First-principles data

Nd3InN in Pm-3m
functional: HSE06
remark: doubtful: the cells may be in different spin or electronic states, so their differences needn't come from the stated change
average volume per atom: 26.9 A^3/atom
observed: volume = 24.70 Å³/atom (diffraction)

ScAu4Al in F-43m
functional: r²SCAN
frequency of the lowest Γ-point optical mode (negative values denote imaginary frequencies): -67.49 cm⁻¹

Li3IrO4 in Cmmm
functional: r²SCAN
remark: not the ground state
lattice constant a: 5.915 Å
lattice parameter b: 7.938 Å
unit cell dimension c: 3.063 Å
density: 6.398 g/cm³
average nearest-neighbor distance: 1.966 Å

stannite Cu2CdSiTe4, (001) in-plane biaxial strain of +1.5%, no out-of-plane cell relaxation
functional: HSE06
remark: without LO-TO splitting
maximum zone-center phonon frequency (no LO-TO splitting): 355 cm⁻¹

Lu2HfIr3Co3In3 in Imm2
functional: HSE06
remark: not the ground state
average volume per atom: 17.3 A^3/atom

Rb2LiTlI4 in P2/m
functional: LDA
heat of formation: -1.42 eV per atom

SrZn2TeO6 in R-3
functional: PBEsol+D3(BJ)
remark: doubtful: it includes the strain energy of another functional's geometry
heat of formation: -1.77 eV per atom

V2RuNiSn2 in I-42d
functional: HSE06
computed min. direct gap: 0.777 eV

ZrO2 in C2/m, lattice fixed to that of SnO2
functional: PBEsol
εs: 15.4
observed: unstrained ZrO2 (phase not stated): static permittivity = 25 (approximate value)

Pt2InF8 in C2/m, biaxially strained by +2% in the (010) plane
functional: r²SCAN
electronic density of states near the Fermi level (within about 0.4 eV): 0.211 states/eV per atom

Ga5PSb4 in Imm2
functional: r²SCAN
density: 5.347 g/cm³
average nearest-neighbor distance: 2.540 Å
lattice constant a: 4.251 Å
lattice parameter b: 21.21 Å
unit cell dimension c: 5.969 Å
average Ga-site bond length (4 nearest neighbors): 2.599 Å

LaPtIn3 in I4mm
functional: PBEsol
electronic density of states near the Fermi level (within about 0.2 eV): 0.480 states/eV per atom